In4N2PAs (Pmm2) / r²SCAN / volume 20.8 Å³ per atom
In2AlPAs2 (P3m1) / PBEsol / volume 25.4 Å³ per atom
Y2AuZn3 (P4mm) / r²SCAN / volume 19.9 Å³ per atom
Ba2SnPbO6 (P4/mmm) / r²SCAN / volume 14.9 Å³ per atom
Fe2CrCSn (P4/mmm) / HSE06 (remark: doubtful) / volume 14.1 Å³ per atom
DyCsSe2 (R-3m) / MACE-MPA-0 (machine-learned potential) / volume 33.2 Å³ per atom
silver, (111) biaxial strain, ε = -0.75% / MACE-MPA-0 (machine-learned potential) / volume 17.9 Å³ per atom [measured: unstrained Ag (Fm-3m): volume 17.06 Å³/atom (diffraction)]
Hf3B2N (P-3m1) / PET-OMat-S (machine-learned potential) / volume 13.2 Å³ per atom
Sr2LaNbO6 (C2/m) / r²SCAN / volume 15.2 Å³ per atom
Y3GaO6 (Cmc21), uniaxial strain ∥ [100]: +2.4% / PBEsol / volume 13.2 Å³ per atom
In5AlAs3Sb3 (Amm2) / BEEF-vdW (remark: doubtful: this method may have relaxed the cell to another structure than the given one) / volume 27.1 Å³ per atom
AgF2H (R-3m), (0001) biaxial strain, ε = +1% / PET-OMat-S+D3(BJ) (machine-learned potential) / volume 14.5 Å³ per atom
Ca3Ag2Ga (P4/mmm), (100) biaxial strain, ε = -1% / PET-MAD-S 1.6 (machine-learned potential) / volume 24.5 Å³ per atom
SiGe7 (P-4m2), uniaxial strain ∥ [001]: +1.5% / r²SCAN / volume 22.6 Å³ per atom
ZrV2C2 (Immm) / r²SCAN / volume 12.3 Å³ per atom
CdCr2VO6 (R3), +3% uniaxial strain along [11-20] / r²SCAN / volume 10.5 Å³ per atom
YZrTiNi9 (R3m), (0001) biaxial strain, ε = -2% / PBEsol / volume 12.5 Å³ per atom
wurtzite-stannite Cu2CdSiS4 / r²SCAN / volume 19.1 Å³ per atom [measured: volume 19.24 Å³/atom (diffraction)]
Mg3Be3Se5Te (P3m1) / r²SCAN / volume 22.6 Å³ per atom
C28H14Br2N4 (P-1) / r²SCAN+D3(BJ) / volume 10.8 Å³ per atom
PbSnMgTe3 (Imm2), +1% biaxial strain in the (100) plane / vdW-DF2 / volume 36.0 Å³ per atom
KBa2BiO5 (Immm), (010) biaxial strain, ε = -1.5% / SG4 / volume 18.3 Å³ per atom
Sn3GeSi8 (Cm), -1.5% uniaxial strain along [001] / GFN1-xTB (tight binding) / volume 26.0 Å³ per atom
arsenopyrite-type iridium pernitride, uniaxial strain ∥ [010]: -1% / PET-OMat-S (machine-learned potential) / volume 9.3 Å³ per atom
Ru4Pd4Ni (I4/mmm) / PBEsol / volume 13.6 Å³ per atom
TiMnFePt (F-43m), (001) biaxial strain, ε = +2.25% / PBEsol / volume 13.6 Å³ per atom
CaAgSb (Pnma), (001) biaxial strain, ε = +1% / PET-OMAD-S (machine-learned potential) / volume 24.2 Å³ per atom [measured: unstrained CaAgSb (Pnma): volume 24.75 Å³/atom (diffraction)]
La8P3NS3 (R-3m), +2% biaxial strain in the (10-10) plane / PET-OMat-S (machine-learned potential) / volume 27.9 Å³ per atom
TaTi3C2V2 (Pmm2) / MS0 / volume 14.2 Å³ per atom
C16H10HgN4S4 (C2) / PET-OMAD-S+D3(BJ) (machine-learned potential) / volume 11.5 Å³ per atom [measured: volume 12.51 Å³/atom (105 K, diffraction)]
CaMgPH (R-3m) / TPSS / volume 18.6 Å³ per atom
La2Zr2Se7 (Fd-3m) / r²SCAN / volume 28.6 Å³ per atom